r2SCAN meta-GGA predicts that BGe2Ru2Y (No. 123) has a volume per atom of 16 Å3/atom.
r2SCAN meta-GGA predicts that Cs2NpNb3O12 (R-3m) has a volume per atom of 17 Å3/atom.
r2SCAN meta-GGA predicts that Ag2Al4Ga (No. 166) has a volume per atom of 16 Å3/atom.
When Ni3Sn (Fm-3m) is measured, the volume is 13.37 Å³/atom (diffraction). r2SCAN meta-GGA predicts that Ni3Sn (No. 225) has a volume per atom of 13 Å3/atom.
r2SCAN meta-GGA gives Y2Pt3Ga5 (Cmc21) a volume per atom of 18 Å3/atom.
r2SCAN meta-GGA predicts that IrSn8Sr4 (No. 25) has a volume per atom of 30 Å3/atom.
r2SCAN+rVV10 gives C8H8Cl2CoN4S2 (No. 15) a volume per atom of 12 Å3/atom.
r2SCAN meta-GGA predicts that Mg2PtAg (Pmmm) has a volume per atom of 17 Å3/atom.